Computed values

HSE06@PBE run on ordered Hf0.5Zr0.5O2 (#7) finished: computed smallest direct gap = 6.295 eV
DFT (LDA) run on B2 CoAl (Pm-3m) finished: density of states within about 0.2 eV of the Fermi level = 0.435 states/eV per atom, mean Fermi velocity = 3.239 10⁵ m/s
PET-OMat-S (machine-learned potential) run on layered LiNiO2 (#166), -1.5% biaxial strain parallel to (0001) finished: volume = 8.5 Å³ per atom
PBE+D3(BJ) run on Mo3WSe8 (Pmm2) finished: computed band gap = 0.75 eV
DFT (LDA) run on Hf2TaSe6, free-standing 2D crystal, biaxially strained in plane by +1.6% finished: density of states within about 0.2 eV of the Fermi level = 0.359 states/eV per atom
HSE06@PBE run on rock-salt AgCl (Fm-3m), -3% biaxial strain in the (111) plane, other dimensions held finished: computed smallest direct gap = 4.353 eV [measured: unstrained AgCl (Fm-3m): smallest direct gap 5.1 eV (roughly, at an unstated temperature, from the absorption edge)]
PBE+D3(BJ) run on 1T-VS2, at the lattice parameters of VSe2 (remark: doubtful) finished: Drude plasma energy (along c) = 0.911 eV, resistivity times mean free path, ρλ (along c) = 166.1 10⁻¹⁶ Ω m²
DFT-PBEsol run on ZrVCN (#123) (remark: doubtful) finished: volume = 10.7 Å³ per atom
PBE0@PBE run on In2GaYN4 (Cm) finished: computed smallest direct gap = 1.970 eV
DFT-PBEsol run on MnFePtNi (#47), +2.25% [100]/[010] shear strain finished: density of states within about 0.4 eV of the Fermi level = 0.905 states/eV per atom, largest spin moment on one atom = 3.012 μB, energy relative to the unstrained cell = 3.044 meV/atom, shear stress = 3.511 GPa
DFT-PBE run on RbAu3S2 (#12), under uniaxial strain of -0.75% in the [010] direction (remark: doubtful) finished: hole mass (harmonic mean over directions) = 1.470 m_e
HSE06@PBE run on Zn2In2O5 (#194) finished: computed smallest direct gap = 2.541 eV
PET-MAD-S 1.6 (machine-learned potential) run on Cd3SeTe2 (#156), under 3 GPa pressure finished: volume = 31.0 Å³ per atom
DFT-PBEsol run on FePtNi2 (#47), -0.8% biaxial strain parallel to (001) finished: lattice constant a = 2.579 Å, lattice constant b = 3.489 Å, lattice constant c = 5.261 Å, density = 12.92 g/cm³, mean distance to the nearest neighbour = 2.493 Å, shortest distance from Ni to its first shell of neighbours = 2.451 Å
MACE-MPA-0 (machine-learned potential) run on Mn3Fe3GaSi (#160) finished: volume = 11.7 Å³ per atom
revPBE run on hcp Co finished: lowest optical phonon at the zone centre (negative if imaginary) = 144.1 cm⁻¹
DFT-PBE run on La2Ni2I (#187) finished: formation energy = -0.74 eV per atom
DFT-PBE run on ordered W0.5Mo0.5S2, free-standing 2D crystal, biaxially strained in plane by -1% finished: ionization potential = 5.76 eV
DFT-r2SCAN run on ordered Na0.8Li0.2Br (#139), under uniaxial strain of +0.5% in the [001] direction finished: volume = 25.4 Å³ per atom
DFT-PBEsol run on CoFe (Cmmm), +0.5% uniaxial strain along [001] (remark: doubtful) finished: net magnetic moment = 2.13 μB per atom [measured: unstrained CoFe (Pm-3m): saturation moment per atom 2.4 μB (nearly complete atomic order)]
DFT-PBEsol run on NiAl (#166) finished: density = 5.833 g/cm³, mean distance to the nearest neighbour = 2.482 Å, lattice constant a = 2.700 Å, lattice constant c = 11.59 Å, mean distance from the Ni site to its 12 nearest neighbours = 2.591 Å [measured: NiAl (B2, Pm-3m): density 5.96 g/cm³]
DFT-PBEsol run on defect chalcopyrite HgGa2Se4 (I-4), +1.5% uniaxial strain along [001] finished: hole mass (harmonic mean over directions) = 0.210 m_e, energy relative to the unstrained cell = 0.503 meV/atom, uniaxial stress, positive in tension = 0.470 GPa
DFT-PBEsol run on matlockite-type SrFBr (P4/nmm), +3.6% shear strain between [001] and [110] finished: mean electron effective mass = 0.50 electron masses
PET-OMat-S (machine-learned potential) run on Fe5Pt2Ni3 (#123) finished: lowest optical phonon at the zone centre (negative if imaginary) = 57.52 cm⁻¹